DFT results

Crystal; Symmetry; Case; experimental value; Method; Remark; Result
K2NbO6Ta; R3m; (0001) plane strained biaxially by +2.25%; -; PET-OMat-S (machine-learned potential); -; mean atomic volume 14 Å^3/atom
In6Se7; P21/m; -; band gap = 0.77 eV (20 K, microtransmittance); HSE06; -; theoretical bandgap 0.5 eV
Ge; -; -; shear modulus = 54.5 GPa (isotropic aggregate from single-crystal elastic constants), Young's modulus = 136 GPa (diamond, isotropic polycrystal average), C11 = 129.2 GPa (single crystal, 293 K, ultrasonic), C12 = 47.9 GPa (single crystal, 293 K, ultrasonic), C44 = 67.1 GPa (single crystal, 298 K); r2SCAN; -; "isotropic shear modulus μ (Hill approximation) 55.12 GPa; polycrystalline Young's modulus (Hill) 132.1 GPa; elastic stiffness coefficient c11 127.5 GPa; elastic stiffness coefficient c12 45.79 GPa; elastic stiffness coefficient c44 67.35 GPa"
O6Pb2SnZr; I4mm; -; -; PBEsol; -; "density 8.568 g/cm³; mean nearest-neighbor separation 2.134 angstrom; unit-cell parameter a 5.805 angstrom; c-axis lattice parameter 8.285 angstrom; average nearest-neighbor distance at the 6-coordinate Zr site 2.077 angstrom"
SnBr2; Pnma; -3.6% biaxial strain in the (001) plane; "SnBr2 (Pnma): a = 8.394, b = 4.237, c = 10.525 Å (X-ray powder diffraction, on the paper's own axes); unstrained SnBr2 (Pnma): density = 4.92 g/cm³"; rev-vdW-DF2; -; "unit-cell parameter a 8.162 angstrom; unit-cell parameter b 4.048 angstrom; c-axis lattice parameter 11.00 angstrom; density 5.090 g/cm³; mean nearest-neighbor separation 2.885 angstrom; minimum first-shell distance around Br 2.861 angstrom"
CO2Sn2; -; two-dimensional crystal, isotropic in-plane strain of +6%; -; MACE-MPA-0+D3(BJ) (machine-learned potential); -; frequency of the lowest Γ-point optical mode (negative values denote imaginary frequencies) 103.3 cm-1
Cd2PbS3; Imm2; -; -; MACE-MPA-0 (machine-learned potential); -; mean atomic volume 29 Å^3/atom
LiCo2Sn; Fm-3m; -; -; r2SCAN; -; "elastic stiffness coefficient c44 103.0 GPa; Poisson's ratio νH in the Hill approximation 0.264; polycrystalline longitudinal sound velocity 5.550 km s⁻¹; aggregate shear-wave velocity VS 3.143 km s⁻¹; θD from elastic constants 446.1 K"
GeO8Sn3; C2/m; (001)-plane biaxial strain: +3%, cell clamped out of plane; -; rigid-ion Morse (force field); -; "elastic strain energy 31.27 meV per atom; half-trace of the in-plane stress tensor (compression negative) 13.83 GPa"
SbTi; F-43m; -; -; LDA; doubtful: it includes the strain energy of another functional's geometry; relative total energy (P63/mmc phase taken as zero) 852.9 meV per atom
MnNa2O4V; C2/m; -; -; PBE+U; -; theoretical E_CBM − E_VBM over the mesh k-points only (may exceed the true Eg, taken as 0 if below 0.1 eV) 0.89 eV
AlNbTe2; P-3m1; -; -; MACE-MPA-0 (machine-learned potential); -; "isotropic shear modulus μ (Hill approximation) 25.22 GPa; polycrystalline Young's modulus (Hill) 59.57 GPa; elastic stiffness coefficient c11 94.48 GPa; elastic stiffness coefficient c12 16.45 GPa; elastic stiffness coefficient c13 18.85 GPa; elastic stiffness coefficient c33 27.90 GPa"
BaCCoO2; P4/mmm; fixed SrCoCO2 cell; -; PBE; -; "density of electronic states g(E) within roughly 0.2 eV on either side of the Fermi level 0.681 states/eV per atom; degree of spin polarisation around EF -35.41 %; largest atomic spin magnetic moment 0.736 μ_B"
Ge2Hf3Si2Zr; Pmm2; -; -; PBEsol; -; "density 9.620 g/cm³; mean nearest-neighbor separation 2.716 angstrom; unit-cell parameter a 3.894 angstrom; unit-cell parameter b 7.553 angstrom; c-axis lattice parameter 4.860 angstrom; average nearest-neighbor distance at the 12-coordinate Hf site 2.969 angstrom"
Te4Ti5; I4/m; -; a = 10.164, c = 3.772 Å (tetragonal); r2SCAN; -; "unit-cell parameter a 10.20 angstrom; c-axis lattice parameter 3.755 angstrom; density 6.379 g/cm³; mean nearest-neighbor separation 2.796 angstrom"
Ga5S2Te3; I4/mmm; -; -; PBEsol; -; density of electronic states g(E) within roughly 0.2 eV on either side of the Fermi level 0.348 states/eV per atom
In5AlP4As2; P3m1; -1% biaxial strain in the (0001) plane; -; PBEsol; -; "elastic strain energy 2.317 meV per atom; half-trace of the in-plane stress tensor (compression negative) -1.418 GPa"
Ti; P6/mmm; +2% biaxial strain in the (10-10) plane; -; MEAM (force field); without LO-TO splitting; highest optical phonon frequency at Γ 205 cm-1
AgCu3Pd2Sn2; R3m; -; -; PBEsol; -; mean atomic volume 15 Å^3/atom
CuNi2O3; C2/m; -2.4% uniaxial strain parallel to [001]; -; PBEsol; -; theoretical bandgap 0.0 eV
O6Pb2TiZr; Cm; -; -; PBE; -; "unit-cell parameter a 6.057 angstrom; unit-cell parameter b 5.851 angstrom; c-axis lattice parameter 8.012 angstrom; density 7.597 g/cm³; mean nearest-neighbor separation 2.026 angstrom; β angle of the conventional unit cell 90.13 °"
AlMg2Pd; F-43m; -; -; revPBE; -; mean atomic volume 17 Å^3/atom
Ca3Hf3Cd2C2; P-4m2; -; -; r2SCAN; -; formation energy per atom -0.1 eV atom⁻¹
Hg3Pb2S5; I-4m2; -; -; PET-MAD-S 1.6 (machine-learned potential); -; mean atomic volume 30 Å^3/atom
B2HfTi; P21/m; (001) plane strained biaxially by +1%; -; PBE; -; "density of electronic states g(E) within roughly 0.2 eV on either side of the Fermi level 0.520 states/eV per atom; elastic strain energy 2.863 meV per atom; half-trace of the in-plane stress tensor (compression negative) 4.244 GPa"
BCa3N3; P4/mmm; -; -; HSE06@PBE; -; theoretical bandgap 1.6 eV
CdHgSSe; Pmm2; -; -; r2SCAN; -; mean atomic volume 28 Å^3/atom
Ga4O9V2; Pbam; -; -; PBE+U; -; largest atomic spin magnetic moment 1.910 μ_B
O3Y2; P-3m1; fixed La2O3 cell; unstrained O3Y2 (Ia-3): highest zone-centre phonon = 592 cm⁻¹ (powder, Raman); CHGNet 0.3.0 (machine-learned potential); without LO-TO splitting; highest optical phonon frequency at Γ 416 cm-1
Ta2Nb3C5; R-3m; -; -; PBE; -; density of electronic states g(E) within roughly 0.2 eV on either side of the Fermi level 0.356 states/eV per atom
gamma-CuI; F-43m; -; volume = 29.08 Å³/atom (diffraction); GFN1-xTB (tight binding); -; mean atomic volume 30 Å^3/atom
B4CaLi8O12Sr; P2/m; -; -; PBE; -; average electron effective mass 0.61 m₀